Computed values

Q: What does vdW-DF2 give for PdSe in Fm$\bar{3}$m?
A: The volume is 21.2 Å³ per atom.
As measured, PdSe (P42/mbc) has a volume of 19.50 Å³/atom (153 K, diffraction).

Task: estimate the PBEsol result for Cu$_{3}$Pb in Pmmn.
Answer: volume 15.3 Å³ per atom

Q: What does rev-vdW-DF2 give for Sr$_{3}$Bi$_{2}$Se$_{6}$ in R$\bar{3}$m ([1$\bar{1}$00] axis strained uniaxially by +2.4%)?
A: The volume is 30.1 Å³ per atom.

Q: What does r2SCAN give for Y$_{2}$TaN$_{3}$O in Immm?
A: The volume is 13.6 Å³ per atom.

Q: What does MEAM (force field) give for Mn2Ni3 in R-3m (-1.2% biaxial strain in the (10-10) plane)?
A: The volume is 11.4 Å³ per atom.

Q: What does PET-OMat-S (machine-learned potential) give for V$_{2}$FeNi$_{3}$ in P4/mmm?
A: The volume is 11.6 Å³ per atom.

Task: estimate the r2SCAN result for ordered Mg$_{0.5}$Hg$_{0.5}$S$_{0.25}$Se$_{0.75}$ in R3m ([1$\bar{1}$00] axis strained uniaxially by +1.5%).
Answer: volume 27.1 Å³ per atom

Q: What does SevenNet-l3i5+D3(BJ) (machine-learned potential) give for C$_{24}$Cl$_{16}$N$_{2}$ in P2$_{1}$/c?
A: The volume is 17.7 Å³ per atom.